In4AlN5 (indium aluminum nitride) in I-4m2 by GFN1-xTB (tight binding) => cell volume per atom 16.2 Å^3/atom
SrMoO4 in P21/m by PBE0 => cell volume per atom 15.6 Å^3/atom; vs experiment: SrMoO4 (I41/a): volume = 14.55 Å³/atom (diffraction)
MgCu2GeTe2Se2 in Fmm2 by HSE06 => cell volume per atom 25.6 Å^3/atom
2H-WSe2 in P63/mmc by GFN1-xTB (tight binding) => cell volume per atom 18.9 Å^3/atom; vs experiment: volume = 20.26 Å³/atom (diffraction)
Ag2Au in I4/mmm by SCAN => cell volume per atom 17.0 Å^3/atom
Na4H3F in I4/mmm by r2SCAN+SOC => cell volume per atom 13.3 Å^3/atom
Ga2InP2As in I-4m2, +2.4% biaxial strain in the (001) plane by PBEsol => cell volume per atom 23.2 Å^3/atom
BaSr2S3 (barium strontium sulfide) in Immm by N12 => cell volume per atom 28.4 Å^3/atom
ZrRuPdSi2 (zirconium ruthenium palladium silicide) in I-4m2 by HISS => cell volume per atom 15.2 Å^3/atom
Ir2SbAsSe2 in P21, -2.25% uniaxial strain along [001] by PET-OMAD-S (machine-learned potential) => cell volume per atom 18.4 Å^3/atom
HgZn4Te5 (mercury zinc telluride) in R3m, at 0.5 GPa by LDA => cell volume per atom 28.9 Å^3/atom
PtRuCuAl3 in Pmm2 by HSE06 => cell volume per atom 16.1 Å^3/atom